Calculated properties

beta-bismuth monoiodide (C2/m), under uniaxial strain of +1.5% in the [100] direction, other dimensions fixed by DFT (LDA) → CBM effective mass 0.17 m₀ [experiment: BiI (C2/m): electron mass 0.15 m_e (2.6e+18 carriers per cm³, in the basal plane, Shubnikov-de Haas cyclotron mass)]